PBE predicts that the tetragonal ordered SrHf0.5Ti0.5O3(100) surface in No. 87 (8.5 Å thick film) has a surface energy of 1.05 J m⁻².

MACE-MPA-0 (machine-learned potential) predicts that the orthorhombic AuPdSn8(010) surface in No. 21 (5.8 Å thick film) has a surface energy of 0.33 J m⁻².

PBE gives a thin film exposing the (11-20) face of C2TaV (≈9-Å-thick layer, film plane {110} in the underlying cubic frame, outermost V exchanged for Hf) a workfunction of 3.70 eV.

AM05 predicts that the (100) surface of SnGeO4 in I-4m2 (5.8 Å film) has an E_vac − E_CBM of 4.96 eV.

PW91 gives a 2D slab of rhombohedral Bi2MnSe2Te2 in No. 166 (2-layer stack) a magnetic moment per atom of 0.71 μ_B/atom.

PBE0@PBE predicts that the (11-20) surface of α-LiAlO2 in R-3m (8.4 Å film) has a calculated band gap of 5.94 eV.

WC predicts that the γ-Ni(111) surface (6.0 Å thick film) has a near-Fermi-level density of states (DOS, window half-width ≈ 0.2 eV) of 1.812 states/eV per atom, a spin polarization near the Fermi level of -82.34 % and a maximum site-projected spin moment of 0.765 μ_B.

PBE+D3 gives a Hg dopant on an Al site (Hg_Al) (site 2 of 2) in tetragonal ordered In0.125Ga0.25Al0.625N in No. 111 (sublattice concentration 1/10) a calculated largest spacing between adjacent energy levels near the Fermi level of 1.584 eV and a calculated electronic gap between occupied and empty levels of 0.000 eV.

RPBE gives Sn2GeSi5 in Cm a formation energy of 0.13 eV/atom.

PBE gives the rhombohedral Al2NbRu4Ti(11-20) surface in No. 166 (10.7 Å thick film) (remark: doubtful) a near-Fermi-level density of states (DOS, window half-width ≈ 0.2 eV) of 0.473 states/eV per atom.

PBE+D3(BJ) predicts that a 2D slab of 2H-S2Ta in No. 194 (2-layer stack) has a workfunction of 5.92 eV. As measured, S2Ta (P63/mmc) has a work function of 5.6 eV.

MACE-MPA-0 (machine-learned potential) predicts that an Al dopant on a Si site (Al_Si) (site 1 of 2) in tetragonal ordered Hf0.5Zr0.5SiO4 in No. 119 (sublattice concentration 1/6) has a substitution energy E_sub of 1.99 eV.

SevenNet-l3i5 (machine-learned potential) gives the cubic AgNaO(110) surface in No. 216 (10.1 Å thick film) a surface energy of 0.24 J m⁻².

PET-MAD-S 1.6 (machine-learned potential) gives MnP-type AsCo a V/N of 13.1 A^3/atom. As measured, it has a volume of 13.52 Å³/atom (diffraction).

PBE gives HfZrCrN3 in I4mm a bulk elastic modulus of 226 GPa.

PBE+rVV10L gives a 2D slab of monoclinic MoSSe in No. 6 (1 monolayer) (remark: doubtful) an IP of 6.01 eV.

PET-OMAD-S (machine-learned potential) predicts that tetragonal Al4CuRu in No. 123 has a G_VRH of 38.73 GPa, a Young's modulus (Voigt–Reuss–Hill average) of 103.4 GPa, an elastic stiffness constant C11 of 152.1 GPa, an elastic stiffness constant C12 of 78.19 GPa, an elastic stiffness constant C13 of 81.98 GPa and an elastic stiffness constant C33 of 150.0 GPa.

PBEsol gives the (100) surface of MgCu2O3 in Pmmn (4.0 Å film) an average nearest-neighbour interatomic distance of 1.859 Å, a slab thickness between the outermost nuclei of 2.171 Å and a minimum atomic pair distance r_min of 1.821 Å.

HSE06@PBE gives the rhombohedral ordered ZnS0.5Te0.5(11-20) surface in No. 160 (8.2 Å thick film) an E_vac − E_CBM of 3.43 eV.

r2SCAN gives the zincblende AlN(110) surface (6.2 Å thick film) an IP of 5.98 eV. Experimentally, AlN (P63mc) has an ionisation energy of 9.5 eV (air-exposed epitaxial film, unchanged after sputter and anneal, synchrotron ARUPS).

PBE+D3(BJ) predicts that monoclinic ordered InSe0.75S0.25 in No. 12 has an average spacing between neighboring layers of 8.291 Å.

PET-OMAD-S (machine-learned potential) gives rhombohedral CuTa in No. 166 a formation energy of 0.26 eV/atom.

TPSS predicts that BaSr2Hg3 in P-3m1 (remark: doubtful: it includes the strain energy of another functional's geometry) has an E_mix (ref. SrHg and BaHg, both Pm-3m) of 4.499 meV atom⁻¹.

r2SCAN+D3(BJ) predicts that As substituting for Te (site 3 of 5) in W2Mo2Se3Te5 in Pm (1 in 10) has a near-Fermi-level density of states (DOS, window half-width ≈ 0.4 eV) of 0.285 states/eV per atom.

PBE+D3(BJ) predicts that a 2D slab of monoclinic PtS2Se2Sn in No. 6 (1 monolayer) has an average nearest-neighbour interatomic distance of 2.478 Å, a thickness between the outermost atoms of 2.936 Å, a lattice parameter a of 3.684 Å and a unit-cell edge length b of 6.358 Å.

HSE06@PBE gives the orthorhombic CCsNO(100) surface in No. 62 (11.7 Å thick film) a calculated minimum direct band gap of 5.662 eV.

PET-MAD-S 1.6 (machine-learned potential) predicts that beta′-AgMg has a bulk elastic modulus of 65 GPa. As measured, it has a bulk modulus of 66 GPa.

r2SCAN gives Hf substituting for Ti (site 3 of 3) in Ti5NbRu6 in I4/mmm (10% Hf) a lattice parameter a of 4.379 Å, a c lattice constant of 18.61 Å, a ⟨dNN⟩ (dopant site, 8-fold coordination) of 2.729 Å and a relative change in mean atomic volume of 1.226 %.

r2SCAN predicts that trigonal Cs2F6GaLi in No. 164 has a static relative permittivity of 7.6.

PBEsol gives a vanadium dopant on a Ta site in half-Heusler RuSbTa (sublattice concentration 1/8) (remark: doubtful) a substitution energy E_sub of 0.55 eV.

AM05 gives the monoclinic GeSi3TaTi(100) surface in No. 5 (6.3 Å thick film) a near-Fermi-level density of states (DOS, window half-width ≈ 0.2 eV) of 0.573 states/eV per atom.

PBE gives an In dopant on a Sn site (In_Sn) in trigonal ordered Sn0.2Si0.8C in No. 156 (sublattice concentration 1/4) a lattice parameter a of 3.186 Å, a c lattice constant of 13.23 Å, a ⟨dNN⟩ (dopant site, 4-fold coordination) of 2.143 Å and a relative change in mean atomic volume of -0.178 %.